Simulation summary

| Formula | Space group | System | Method | Mean atomic volume [A^3/atom] | measured |
|---|---|---|---|---|---|
| β-SnTe | - | - | WC | 31.8 | volume 31.55 Å³/atom (diffraction) |
| rock-salt RbCl | - | at a pressure of 1.5 GPa | SCAN | 33.1 | RbCl (Fm-3m) at ambient pressure: volume 35.60 Å³/atom (diffraction) |
| rhombohedral Si5C3Ge2 | R3m, #160 | - | GFN1-xTB (tight binding) | 16.4 | - |
| rhombohedral ZnNiO2 | R-3m, #166 | - | PET-OMat-S (machine-learned potential) | 9.8 | - |
| rhombohedral CuAlAsCl | R3m, #160 | -1.2% biaxial strain parallel to (0001) | vdW-DF-cx | 21.6 | - |
| rhombohedral W4Mn | R-3m, #166 | at a pressure of 4.5 GPa | DFT (PBE) | 15.2 | - |
| tetragonal Mg2TlInH6 | P4/mmm, #123 | - | DFT (PBE) | 13.0 | - |
| tetragonal CoNi2Ge6 | I4/mmm, #139 | -1% biaxial strain parallel to (001) | DFT (PBE) | 15.5 | - |
| monoclinic Hg2WO4 | C2/c, #15 | - | rev-vdW-DF2 | 16.5 | - |
| high quartz (SiO2) | - | +3% biaxial strain parallel to (10-10) | non-SCC DFTB (tight binding) | 13.4 | unstrained SiO2 (P6222): volume 13.23 Å³/atom (diffraction) |
| alpha-WO3 | P4/ncc, #130 | uniaxial strain ∥ [110]: -3% | DFT (PBEsol) | 13.1 | unstrained WO3 (P4/ncc): volume 13.74 Å³/atom (diffraction) |
| monoclinic W3MoSe2Te6 | Pm, #6 | - | rev-vdW-DF2 | 24.5 | - |
| skutterudite IrSb3 | - | - | PET-OMAD-S (machine-learned potential) | 25.0 | volume 24.76 Å³/atom (diffraction) |
| tetragonal BaCaTiO4 | I4mm, #107 | +1.6% biaxial strain parallel to (100) | MACE-MPA-0 (machine-learned potential) | 14.7 | - |
| cubic Cs2SnBr6 | - | - | PET-OMat-S+D3(BJ) (machine-learned potential) | 36.2 | - |
| In6AlP2As5 | Cm | - | DFT (PBE) | 28.1 | - |
| Cd8Se5Te3 | P3m1 | - | DFT (PBEsol) | 30.4 | - |
| trigonal ordered Ga0.5Al0.5N | P3m1, #156 | - | SevenNet-l3i5 (machine-learned potential) | 11.2 | - |
| cubic MgCr2Se4 | Fd-3m, #227 | - | DFT (PBE) | 22.2 | - |
| NbWO5 | I4mm | at 20 GPa | r²SCAN+rVV10 | 13.4 | - |
| rock-salt TiC | - | - | DFT (PBE) | 10.2 | volume 10.13 Å³/atom (diffraction) |
| hexagonal ScFeGe | P-62m, #189 | spin polarisation off | DFT (PBE) | 15.3 | - |
| rhombohedral ScSbSe2Te | R3m, #160 | - | DFT-LDA | 25.5 | - |
| trigonal Cd2HgZnS4 | P3m1, #156 | uniaxial strain ∥ [11-20]: -1% | DFT (PBEsol) | 23.5 | - |
| orthorhombic AgPb2Sn2 | Ccc2, #37 | - | PET-OMAD-S (machine-learned potential) | 26.6 | - |
| cubic NbFeSb | F-43m, #216 | - | WC | 17.3 | - |
| cubic Y4MgZnTe8 | F-43m, #216 | at a pressure of 0.5 GPa | AM05 | 33.6 | - |
| monoclinic TaAsO | C2/m, #12 | - | MACE-MPA-0 (machine-learned potential) | 20.5 | - |
| RuPt2Ni2Si4 | P3m1 | - | MACE-MPA-0 (machine-learned potential) | 14.9 | - |
| SrHfS3 | P3m1 | - | r2SCAN meta-GGA | 23.4 | - |
| Mg2SSe | P3m1 | - | DFT (PBE) | 24.9 | - |
| tetragonal ScSi2NbO8 | I-4m2, #119 | - | r2SCAN meta-GGA | 10.4 | - |